{"compound": "indium (In)", "space_group": "I4/mmm", "system": "(001) surface plane, 13.9 Å film", "method": "PBE+rVV10L", "density of states within about 0.2 eV of the Fermi level [states/eV per atom]": 0.459}
{"compound": "MnSTe", "space_group": "Pca2_1", "method": "DFT-PBEsol", "magnetic moment [μB/atom]": 0.36}
{"compound": "O8SiSnZr2(100) slab", "space_group": "I-4m2", "system": "3.4 Å film", "method": "DFT-PBE", "mean distance to the nearest neighbour [Å]": 1.854, "distance between the film's outermost nuclei [Å]": 2.777, "shortest distance between two atoms [Å]": 1.621}
{"compound": "Ge3Sn4(001) slab", "space_group": "C2/m", "system": "18.4 Å film", "method": "optB88-vdW", "density of states within about 0.2 eV of the Fermi level [states/eV per atom]": 0.458}
{"compound": "SnSi2", "space_group": "Cm", "method": "DFT-PBE", "remark": "doubtful: it includes the strain energy of another functional's geometry", "formation energy [eV/atom]": 0.14}
{"compound": "ordered Mg0.2Zn0.8S(100) slab", "space_group": "Imm2", "system": "5.7 Å film", "method": "DFT-PBEsol", "surface energy [J/m2]": 0.58}
{"compound": "β-AlGaO3(100) slab", "space_group": "C2/m", "system": "11.8 Å film", "method": "DFT-PBE", "mean distance to the nearest neighbour [Å]": 1.862, "distance between the film's outermost nuclei [Å]": 9.951, "shortest distance between two atoms [Å]": 1.821}
{"compound": "Mg2TeSe", "space_group": "P-4m2", "method": "DFT-PBEsol", "mean electronic relative permittivity": 5.287, "long-wavelength refractive index (mean over directions)": 2.299}
{"compound": "CNNbTa", "space_group": "R3m", "system": "Vac_N^0, 28-atom cell", "method": "DFT-r2SCAN", "density of states within about 0.4 eV of the Fermi level [states/eV per atom]": 0.307}
{"compound": "ordered Mg0.5Zn0.5O", "space_group": "R-3m", "system": "Ga_Zn, 1 in 7", "method": "DFT-PBE", "lattice constant a [Å]": 3.060, "lattice constant c [Å]": 14.90, "mean distance from the doped site to its 6 nearest neighbours [Å]": 2.118, "change in volume per atom [%]": 1.824}
{"compound": "γ-indium monoselenide", "system": "Si_In (site 1 of 2), 1 in 14", "method": "vdW-DF2", "remark": "doubtful: it includes the strain energy of another functional's geometry", "substitution energy [eV]": 1.56}
{"compound": "rhodium silicide (RhSi)", "space_group": "P2_1/c", "system": "(010) surface plane, 6.9 Å film", "method": "RPBE", "work function [eV]": 4.42}
{"compound": "HfTi2N3", "space_group": "Immm", "method": "PET-MAD-S 1.6 (machine-learned potential)", "lowest optical phonon at the zone centre (negative if imaginary) [cm⁻¹]": 150.9}
{"compound": "ordered W0.5Mo0.5N", "space_group": "Pmm2", "system": "Sn_Mo, 1 in 8", "method": "LAK", "density of states within about 0.4 eV of the Fermi level [states/eV per atom]": 0.511}
{"compound": "ordered Mg0.5Zn0.5Se", "space_group": "P3m1", "method": "DFT (LDA)", "lattice constant a [Å]": 4.034, "lattice constant c [Å]": 6.643, "density [g/cm³]": 4.394, "mean distance to the nearest neighbour [Å]": 2.444, "mean distance from Mg to its 4 nearest neighbours [Å]": 2.514}
{"compound": "211 MAX phase vanadium aluminum carbide", "system": "Al_V^0, 32-atom cell", "method": "DFT-PBEsol", "density of states within about 0.4 eV of the Fermi level [states/eV per atom]": 0.510}
{"compound": "Al3N4Y(11-20) slab", "space_group": "P3m1", "system": "4.9 Å film", "method": "MACE-MPA-0 (machine-learned potential)", "surface energy [J/m2]": 1.31}
{"compound": "CaGeMg(110) slab", "space_group": "F-43m", "system": "4.8 Å film", "method": "DFT-r2SCAN", "ionization potential [eV]": 3.31}
{"compound": "ThCr2Si2-type Ir2Si2Y", "system": "N_i^0, 25-atom cell, from the pure elements", "method": "RPBE", "remark": "doubtful: it includes the strain energy of another functional's geometry", "formation energy [eV]": 0.49}
{"compound": "calcium hydride bromide (CaHBr)", "space_group": "P4/nmm", "system": "nanosheet, 1 layer", "method": "DFT (LDA)", "cleavage energy [J/m2]": 0.20}
{"compound": "WMo6", "space_group": "R-3", "system": "(11-20) surface, 5.9 Å film", "method": "DFT-PBE", "remark": "doubtful: it includes the strain energy of another functional's geometry", "surface energy [J/m2]": 3.22}
{"compound": "tellurantimony (antimony telluride)", "system": "under +3% of biaxial strain in the (0001) plane", "method": "PBE0@PBE", "computed widest gap near the Fermi level [eV]": 0.626, "experiment": "unstrained Sb2Te3 (layered quintuple-layer structure, R-3m): band gap = 0.2 eV (scanning tunneling spectroscopy)"}
{"compound": "AlAs3Ga2(100) slab", "space_group": "Imm2", "system": "10.2 Å film", "method": "HSE06@PBE", "computed band gap [eV]": 1.50}
{"compound": "SnPt2S6", "space_group": "P-31m", "system": "sheet, 2 layers", "method": "PBE+D3(BJ)", "ionization potential [eV]": 6.13}